Computed values

1. CaH2 in Fm-3m, +0.5% biaxial strain in the (001) plane: mBEEF volume per atom 14.2 Å³ per atom [experiment: unstrained CaH2 (Pnma): volume 11.98 Å³/atom (diffraction)]
2. rhombohedral Sn4ZnFe2 in R-3m, no. 166: hybrid DFT (HSE06) (remark: not the ground state) net magnetization 0.70 μB/atom
3. L12 PtFe3: LAK N(E) within ~0.2 eV of EF 0.882 states/eV per atom, average Fermi velocity 3.163 10⁵ m/s, spin polarization ratio near the Fermi energy -80.06 %, largest local spin magnetic moment μ_spin 3.144 Bohr magnetons [experiment: ordered moment 2.7 μB (Cu3Au type, for Fe, 4.2 K, atomically ordered)]
4. orthorhombic HgCdS2 in Pmc21, no. 26: Stillinger-Weber (force field) volume per atom 25.0 Å³ per atom
5. tetragonal MgSiBi2 in P4/mmm, no. 123: MS-B86bl volume per atom 24.9 Å³ per atom
6. LaAg5Se4 in C2/m, +1.6% biaxial strain in the (100) plane, other dimensions held: MACE-MPA-0 (machine-learned potential) energy difference ΔE with respect to the unstrained lattice 3.866 meV per atom, mean in-plane stress σ∥ (positive = tensile) 1.495 GPa
7. cubic MoNb in Pm-3m, no. 221: AM05 (remark: without LO-TO splitting) highest Γ-point phonon frequency 261 cm-1
8. Cs2HfF4Br2 in C2/m: DFT (r2SCAN) (remark: doubtful: two programs disagree under PBEsol) shortest bond length from F to its first coordination sphere 1.973 Å, maximum distance from F to its first-shell neighbors 1.973 Å
9. InAlW2O8 in P-3m1: DFT-PBEsol volume per atom 16.2 Å³ per atom
10. monoclinic Ge10Sn3SiC2 in Cm, no. 8, under uniaxial strain of +3.6% in the [010] direction: SevenNet-l3i5 (machine-learned potential) energy difference ΔE with respect to the unstrained lattice 4.281 meV per atom, uniaxial stress (tension positive) 1.709 GPa
11. monoclinic C6N6O3 in P21, no. 4, under biaxial strain of +1.5% in the (001) plane: HSE06+D3(BJ) (remark: doubtful) hole eff. mass (directional harmonic avg.) 5.169 mₑ
12. trigonal ZnHgCd4Se6 in P3m1, no. 156: SG4 C33 87.41 GPa, C44 12.66 GPa, ν_VRH 0.371, longitudinal wave velocity of the polycrystalline aggregate 3.465 km s⁻¹, shear sound speed (polycrystalline) 1.567 km s⁻¹, Debye temperature from elastic constants 174.5 K
13. Kr in P63/mmc, +2% uniaxial strain along [1-100], other dimensions held: DFT (r2SCAN) computed bandgap energy 8.05 eV [experiment: unstrained Kr (solid): band gap 11.6 eV (direct)]
14. tetragonal Ga2Ni2Sr in P4/nmm, no. 129: MACE-MPA-0 (machine-learned potential) Voigt–Reuss–Hill shear modulus 24.02 GPa, E_Hill 64.27 GPa, energy per atom referenced to the I4/mmm structure 8.13 meV per atom, ν_VRH 0.338, longitudinal wave velocity of the polycrystalline aggregate 3.973 km s⁻¹, shear sound speed (polycrystalline) 1.964 km s⁻¹
15. HgZn4SSe4 in I-4m2: Stillinger-Weber (force field) C44 31.23 GPa, ν_VRH 0.323, longitudinal wave velocity of the polycrystalline aggregate 4.175 km s⁻¹, shear sound speed (polycrystalline) 2.136 km s⁻¹, Debye temperature from elastic constants 249.7 K
16. orthorhombic Ga5N3O3 in Pmm2, no. 25: SevenNet-l3i5 (machine-learned potential) (remark: without LO-TO splitting) highest Γ-point phonon frequency 810 cm-1
17. cubic TiCoRuNb in F-43m, no. 216: PET-OMat-S (machine-learned potential) (remark: not the ground state) Voigt–Reuss–Hill shear modulus 53.93 GPa, E_Hill 147.9 GPa, C11 247.0 GPa, C12 163.8 GPa, C44 64.14 GPa, ν_VRH 0.371
18. tetragonal AuPt4Mn5 in P4/mmm, no. 123, ferromagnetic configuration: DFT-PBEsol volume per atom 14.7 Å³ per atom
19. orthorhombic Cd2LaSiN in Cmcm, no. 63: WC computed bandgap energy 0.00 eV
20. Cd2ZnS2Se in P3m1: Stillinger-Weber (force field) lowest zone-center optical phonon frequency (negative if imaginary) 72.71 cm-1
21. tetragonal Ta2NiO6 in P42/mnm, no. 136: DFT-PBEsol E_form -2.43 eV atom⁻¹
22. trigonal VSn2Se4Te2 in P3m1, no. 156: TM N(E) within ~0.2 eV of EF 0.628 states/eV per atom
23. orthorhombic Ga2Sn5ZrO2 in Amm2, no. 38: DFT (r2SCAN) calculated density 6.893 g/cm³, average nearest-neighbor distance ⟨dNN⟩ 2.529 Å, lattice parameter a 8.874 Å, unit cell dimension b 4.425 Å, c-axis lattice parameter 10.51 Å, ⟨d⟩ from the Sn site to its 2 NNs 2.678 Å
24. tetragonal Mn2TmGe2 in I4/mmm, no. 139: LDA+U computed bandgap energy 0.00 eV
25. monoclinic SbTeSe3 in P21/m, no. 11: DFT-PBEsol volume per atom 29.0 Å³ per atom
26. cubic Ga4Co4Fe4NbTa3 in P-43m, no. 215, under biaxial strain of -3% in the (111) plane: DFT (r2SCAN) net magnetization 0.25 μB/atom
27. tetragonal GaZnAg6 in P4/mmm, no. 123: DFT (r2SCAN) bulk modulus K 102 GPa
28. Ti3TeSe in Cmcm: rev-vdW-DF2 (remark: doubtful) N(E) within ~0.2 eV of EF 0.741 states/eV per atom
29. WNi3 in P21/m: OFR2 N(E) within ~0.4 eV of EF 0.690 states/eV per atom
30. tetragonal NiPd2Sn2Co3 in P-4m2, no. 115: PBEsol+DMFT computed bandgap energy 0.00 eV
31. trigonal Cr3Ti3CN5 in P3m1, no. 156: MACE-MPA-0 (machine-learned potential) lowest zone-center optical phonon frequency (negative if imaginary) -37.84 cm-1
32. SnTe2 in P-3m1: MACE-MPA-0 (machine-learned potential) (remark: doubtful: it includes the strain energy of another functional's geometry) E_form -0.15 eV atom⁻¹